Computed values

r2SCAN+U gives NaSrCrF6 (P21/c) a shear modulus of 25.0 GPa, a Young's modulus of 64.9 GPa, a Poisson ratio of 0.29, a density of 3.72 g/cm³, a hydrostatic bulk modulus of 50.0 GPa and a universal anisotropy index of 0.65.

r2SCAN gives hexagonal molybdenum cobalt arsenide (MoCoAs₂) (P6₃/mmc, #194) a shear modulus of 105 GPa, a Young's modulus of 261 GPa, a Poisson ratio of 0.25, a density of 8.52 g/cm³, a hydrostatic bulk modulus of 171 GPa and a universal anisotropy index of 0.35.

Experiment gives LaAg (Pm-3m) a bulk modulus of 48.9 GPa (270 K, from measured elastic constants). r2SCAN predicts that orthorhombic LaAg intermetallic (Cmcm, #63) has a shear modulus of 9.2 GPa, a Young's modulus of 26.1 GPa, a Poisson ratio of 0.41, a density of 7.13 g/cm³, a hydrostatic bulk modulus of 48.8 GPa and a universal anisotropy index of 2.6.

r2SCAN+U predicts that NiIr2F9 (P321) has a shear modulus of 28.0 GPa, a Young's modulus of 68.5 GPa, a Poisson ratio of 0.22, a density of 6.64 g/cm³, a hydrostatic bulk modulus of 33.9 GPa and a universal anisotropy index of 4.2.